Simulation summary

With MACE-MPA-0 (machine-learned potential), we obtain for ordered Cd₀.₅Mg₀.₅S₀.₇₅Se₀.₂₅ [P3m1] a lowest optical phonon frequency at Γ (imaginary shown as negative) of 35.29 cm⁻¹.
Calculations on Mg₂PBr [R3m] with PBE+D3(BJ) yield a lowest optical phonon frequency at Γ (imaginary shown as negative) of 55.87 cm⁻¹.
With DFT-PBE, we obtain for TiGe₃O₈ [C2/m] (in the unit cell of TiSi₃O₈) a lowest optical phonon frequency at Γ (imaginary shown as negative) of 121.9 cm⁻¹, an average high-frequency dielectric constant of 4.799 and a mean long-wavelength refractive index of 2.191.
Calculations on InTe [I4/mcm] with DFT-PBEsol yield a lowest optical phonon frequency at Γ (imaginary shown as negative) of -39.78 cm⁻¹.
Calculations on B2 FeRh [Pm-3m] (-4.5% biaxial strain in the (001) plane, other dimensions held) with PET-OMat-S (machine-learned potential) yield a lowest optical phonon frequency at Γ (imaginary shown as negative) of 238.4 cm⁻¹.
With GFN1-xTB (tight binding), we obtain for Ge₇C [Pmn2₁] a lowest optical phonon frequency at Γ (imaginary shown as negative) of -104.3 cm⁻¹.
Calculations on InB2P2As [I-4m2] with DFT-PBEsol yield a lowest optical phonon frequency at Γ (imaginary shown as negative) of 84.33 cm⁻¹.
Calculations on Ta₄Ge₃C [P4̄3m] with PET-OMAD-S (machine-learned potential) yield a lowest optical phonon frequency at Γ (imaginary shown as negative) of -57.31 cm⁻¹.
Calculations on cristobalite-type BAsO₄ with DFT-PBEsol yield a lowest optical phonon frequency at Γ (imaginary shown as negative) of 203.3 cm⁻¹.
Calculations on In₂GaSb₃ [P3m1] with DFT-PBEsol yield a lowest optical phonon frequency at Γ (imaginary shown as negative) of 29.82 cm⁻¹.
With DFT-PBE, we obtain for KSrCO₃F [P6̄m2] a lowest optical phonon frequency at Γ (imaginary shown as negative) of 66.10 cm⁻¹, an average high-frequency dielectric constant of 2.307, a mean long-wavelength refractive index of 1.519 and a Δn (n_e − n_o) of -0.119. When it is measured, the size of the birefringence is 0.1049 (at 1064 nm, refractive indices measured at five wavelengths).
Calculations on YAl₄N₅ [I4/m] with DFT-PBE yield a lowest optical phonon frequency at Γ (imaginary shown as negative) of -192.7 cm⁻¹.
Calculations on Heusler FeCo₂In with PET-OMat-S (machine-learned potential) yield a lowest optical phonon frequency at Γ (imaginary shown as negative) of 169.0 cm⁻¹.
With Stillinger-Weber (force field), we obtain for ordered Cd₀.₅Hg₀.₅Te [Pmn2₁] a lowest optical phonon frequency at Γ (imaginary shown as negative) of 42.82 cm⁻¹.
Calculations on ordered K₀.₅Rb₀.₅CdF₃ [Fm3̄m] with DFT-PBE (remark: doubtful) yield a lowest optical phonon frequency at Γ (imaginary shown as negative) of -88.84 cm⁻¹.
With DFT-PBE, we obtain for RuAl₂ [I4/mmm] ((001) in-plane biaxial strain of -0.5%) a lowest optical phonon frequency at Γ (imaginary shown as negative) of 246.4 cm⁻¹.
Calculations on CoNiAl₄ [R3̄m] with EAM (force field) yield a lowest optical phonon frequency at Γ (imaginary shown as negative) of 55.34 cm⁻¹.
Calculations on R8 Si ((0001) in-plane biaxial strain of -2%) with spline MEAM (force field) (remark: doubtful: this method may have relaxed the cell to another structure than the given one) yield a lowest optical phonon frequency at Γ (imaginary shown as negative) of 267.3 cm⁻¹.
Calculations on AlBNAs [P-6m2] (at 3 GPa) with PBE+D3(BJ) yield a lowest optical phonon frequency at Γ (imaginary shown as negative) of -120.0 cm⁻¹.
Calculations on MoSSe [P6̄m2] (+1% strain applied along the [0001] axis) with GFN1-xTB (tight binding) (remark: doubtful: it relaxed to a cell whose proportions differ from the given one's by over 8%) yield a lowest optical phonon frequency at Γ (imaginary shown as negative) of 17.60 cm⁻¹.
Calculations on ordered Ga₀.₅Al₀.₅As₀.₅Sb₀.₅ [R3m] (+2% strain applied along the [0001] axis) with DFT-PBEsol yield a lowest optical phonon frequency at Γ (imaginary shown as negative) of 55.57 cm⁻¹.
Calculations on h-BN-type MgO with DFT-PBEsol yield a lowest optical phonon frequency at Γ (imaginary shown as negative) of 290.5 cm⁻¹ and an average high-frequency dielectric constant of 2.997. When MgO (Fm-3m) is measured, the electronic permittivity is 3.01 (single crystal, two-oscillator Lorentz fit, IR reflectance dispersion analysis).
With DFT-r2SCAN, we obtain for a nanosheet of ordered GeS₀.₅Se₀.₅ (in-plane strain: +2%, biaxial) (remark: doubtful: it relaxed to a cell whose proportions differ from the given one's by over 8%) a lowest optical phonon frequency at Γ (imaginary shown as negative) of 37.61 cm⁻¹.
Calculations on Ge-III (+1.2% strain applied along the [110] axis) with GFN1-xTB (tight binding) yield a lowest optical phonon frequency at Γ (imaginary shown as negative) of 53.04 cm⁻¹.
Calculations on Cu₂Co₃Ni₃ [P4mm] with SevenNet-0 (machine-learned potential) yield a lowest optical phonon frequency at Γ (imaginary shown as negative) of 109.0 cm⁻¹.
With PET-OMat-S (machine-learned potential), we obtain for Co₂Ru₃Al₅ [Cmmm] a lowest optical phonon frequency at Γ (imaginary shown as negative) of 92.32 cm⁻¹.
With DFT-PBEsol, we obtain for HgZn3S4 [Pm] (at 4.5 GPa) a lowest optical phonon frequency at Γ (imaginary shown as negative) of 20.36 cm⁻¹.
With DFT (LDA), we obtain for ordered In₀.₇₅Ga₀.₂₅Se [I4̄2m] ((001) in-plane biaxial strain of +0.5%) a lowest optical phonon frequency at Γ (imaginary shown as negative) of -34.90 cm⁻¹.
With MACE-MPA-0 (machine-learned potential), we obtain for wurtzite BP (+1.5% strain applied along the [112̄0] axis) a lowest optical phonon frequency at Γ (imaginary shown as negative) of 193.1 cm⁻¹.
With MACE-MPA-0 (machine-learned potential), we obtain for Ca₂ZrGeO₆ [Amm2] (remark: doubtful: it relaxed to a cell whose proportions differ from the given one's by over 8%) a lowest optical phonon frequency at Γ (imaginary shown as negative) of -50.86 cm⁻¹.
Calculations on GeSc2S4 [I-4m2] with MACE-MPA-0 (machine-learned potential) yield a lowest optical phonon frequency at Γ (imaginary shown as negative) of -59.88 cm⁻¹.
With DFT-PBE, we obtain for Cu₂AsF [P4̄m2] a lowest optical phonon frequency at Γ (imaginary shown as negative) of 28.78 cm⁻¹.